DFT results

* rhombohedral BaSrNBr (R3m, rhombohedral), ε_[0001] = +2.4%, uniaxial: PET-MAD-S 1.6 (machine-learned potential) average volume per atom 27.2 A^3/atom
* tetragonal CdSn3S4 (P4mm, tetragonal): LDA average volume per atom 23.0 A^3/atom
* orthorhombic Ta3Al5 (Pmmm, orthorhombic): PBE average volume per atom 16.4 A^3/atom
* tetragonal Ge5Si (I-4m2, tetragonal): r2SCAN average volume per atom 22.3 A^3/atom
* tetragonal Sr2HfSnO6 (P4/mmm, tetragonal), pressure: 6 GPa: PBEsol average volume per atom 13.2 A^3/atom
* B2 CoAl (Pm-3m): PET-OMat-S (machine-learned potential) average volume per atom 11.6 A^3/atom
* Mo4S5Se3 (Cm): GFN1-xTB (tight binding) (remark: doubtful: it relaxed to a cell whose proportions differ from the given one's by over 8%) average volume per atom 18.7 A^3/atom
* rhombohedral TaMo (R-3m, rhombohedral), (0001)-plane biaxial strain: +4.5%: PBEsol average volume per atom 17.2 A^3/atom
* trigonal LiTi3S6 (P-3m1, trigonal): PBE+D3(BJ) average volume per atom 16.8 A^3/atom
* Pt3Cd3Al2 (Pmm2): PET-OMAD-S (machine-learned potential) average volume per atom 16.3 A^3/atom
* hexagonal ordered Ta0.5Nb0.5C (P-6, hexagonal), (0001)-plane biaxial strain: +0.8%: PET-OMat-S (machine-learned potential) average volume per atom 12.4 A^3/atom
* rutile (titanium(IV) oxide), (001)-plane biaxial strain: +0.5%: PBEsol average volume per atom 10.4 A^3/atom [lab value: unstrained TiO2 (P42/mnm): volume 10.41 Å³/atom (diffraction)]
* B2 CoGa (Pm-3m): LDA average volume per atom 11.2 A^3/atom [lab value: volume 11.92 Å³/atom (diffraction)]
* rock salt gallium mononitride, ε_[111] = +0.8%, uniaxial: PET-MAD-S 1.6+D3(BJ) (machine-learned potential) average volume per atom 9.3 A^3/atom [lab value: unstrained GaN (P63mc): volume 11.52 Å³/atom (diffraction)]
* orthorhombic Hf2ZrNbN4 (Cmmm, orthorhombic): r2SCAN average volume per atom 11.5 A^3/atom
* rhombohedral CuInC2O6 (R-3, rhombohedral), pressure: 4.5 GPa: PBE+U average volume per atom 10.5 A^3/atom